Simulation summary

Calculations on YPb2NbO6 (space group P4/mmm, tetragonal) with HSE yield a calculated band gap of 2.48 eV.
Calculations on Ga2NAs (space group P3m1, trigonal) (biaxially strained by +2.4% in the (0001) plane) with HSE yield a calculated band gap of 0.00 eV.
Calculations on La2ScAlO6 (space group P4/mmm) (at 5 GPa) with r²SCAN yield a calculated band gap of 3.41 eV.
With GGA-PBEsol, we obtain for ordered Ba0.5Sr0.5HfO3 (space group P4/mmm, tetragonal) (biaxially strained by -1.5% in the (001) plane) a calculated band gap of 3.68 eV.
Calculations on LaBiGa2O6 (space group P4/mmm, tetragonal) with RPBE yield a calculated band gap of 2.61 eV.
Calculations on LiNbO3-type zinc metatitanate (space group R3c, rhombohedral) with HSE yield a calculated band gap of 4.46 eV. Measurements on ZnTiO3 (R-3) find a band gap of 3.06 eV.
Calculations on sodium hydroxide (space group Pbcm, orthorhombic) with PBE0@PBE yield a calculated band gap of 6.00 eV.
Calculations on 8H-ZnS (space group P63mc) (+2.4% biaxial strain in the (0001) plane, other dimensions held) with r²SCAN yield a calculated band gap of 2.45 eV. When unstrained ZnS (8H, P63mc) is measured, the band gap is 3.83 eV.
Calculations on hafnium indium carbide MAX phase (space group P63/mmc, hexagonal) with r2SCAN+SOC yield a calculated band gap of 0.00 eV. As measured, Hf2InC (P63/mmc) has a band gap of 0 eV (211 MAX phase, a metal, no gap).
With r²SCAN, we obtain for β-dimolybdenum nitride (biaxially strained by -1% in the (001) plane) a calculated band gap of 0.00 eV. Experiment gives unstrained Mo2N (phase not stated) a band gap of 0 eV (a metal, no gap).
Calculations on GaAl2As3 (space group I-4m2, tetragonal) (under biaxial strain of +2% in the (001) plane, other dimensions fixed) with GW (G0W0 from PBE) yield a calculated band gap of 1.53 eV.
Calculations on pyrargyrite silver thioantimonite (biaxially strained by -1.6% in the (0001) plane) with HSE06@PBE yield a calculated band gap of 1.14 eV. When unstrained Ag3SbS3 (pyrargite, R3c) is measured, the optical gap is 1.93 eV (single crystal, 300 K, absorption edge).
With r2SCAN+D3(BJ)-ATM, we obtain for Ti5Se4 (space group I4/m, tetragonal) (biaxially strained by +1.5% in the (001) plane) a calculated band gap of 0.00 eV.
Calculations on ordered InTe0.25Se0.5S0.25 (space group P3m1, trigonal) with PBE+D3(BJ) yield a calculated band gap of 0.21 eV.
Calculations on Bi2RuFeO6 (space group Cm, monoclinic) with HSE yield a calculated band gap of 0.00 eV.
Calculations on monoclinic sodium nickel oxide with HSE yield a calculated band gap of 1.87 eV.
With r2SCAN+D3(BJ), we obtain for ScB7N8 (space group Imm2, orthorhombic) a calculated band gap of 0.00 eV.
With HSE06@PBE, we obtain for CsRbPt3S4 (space group Cmcm, orthorhombic) a calculated band gap of 2.54 eV.
Calculations on Pb2ZrSnO6 (space group Pmm2) (+1.5% uniaxial strain along [100]) with HSE06@PBE (remark: doubtful: the k-points may have missed a band edge, or a crossing of bands) yield a calculated band gap of 3.88 eV.
With rSCAN, we obtain for Ca2SnZrO6 (space group Fm-3m, cubic) (external pressure of 20 GPa) a calculated band gap of 5.09 eV.
Calculations on SnGeSb4Te8 (space group P2/m) (+1.5% uniaxial strain along [100], other dimensions held) with HSE06@PBE yield a calculated band gap of 0.35 eV.
Calculations on ordered Ta0.25Nb0.75P (space group Pmm2, orthorhombic) (under biaxial strain of +2.4% in the (010) plane, other dimensions fixed) with r²SCAN yield a calculated band gap of 0.00 eV.
With HSE, we obtain for Mg6SiO8 (space group P63mc) a calculated band gap of 1.88 eV.
Calculations on ZnGaAlSe4 (space group I-4, tetragonal) with HSE06@PBE yield a calculated band gap of 2.88 eV.
With PBE0@PBE, we obtain for ZnHfO3 (space group R3c, rhombohedral) a calculated band gap of 5.90 eV.
Calculations on V4InC3 (space group P63/mmc) (+4.5% biaxial strain in the (0001) plane) with TPSS yield a calculated band gap of 0.00 eV.
Calculations on ordered RbTa0.5Nb0.5O3 (space group Pmm2, orthorhombic) with HSE06@PBE yield a calculated band gap of 4.12 eV.
With GGA-PBEsol, we obtain for TiNbCuAl5 (space group P4/mmm, tetragonal) (under biaxial strain of +2% in the (001) plane, other dimensions fixed) a calculated band gap of 0.00 eV.
Calculations on Sc4IrPtGa2 (space group R-3m, rhombohedral) (biaxially strained by +0.8% in the (0001) plane) with AM05 yield a calculated band gap of 0.00 eV.
Calculations on ordered AlAs0.75Sb0.25 (space group Cm, monoclinic) (biaxially strained by +4.5% in the (010) plane) with HSE06@PBE yield a calculated band gap of 0.97 eV.
With GW (G0W0 from PBE), we obtain for InAlO3 (space group P63/mmc) (+1% biaxial strain in the (0001) plane) a calculated band gap of 3.93 eV.
Calculations on ordered Cd0.5Zn0.5S0.5Se0.5 (space group P3m1, trigonal) (biaxially strained by -2.4% in the (0001) plane) with HSE06@PBE yield a calculated band gap of 1.99 eV. In experiments on Cd0.5Zn0.5S0.5Se0.5 (wurtzite, P63mc), the band gap is 2.43 eV (film, 300 K, optical transmission).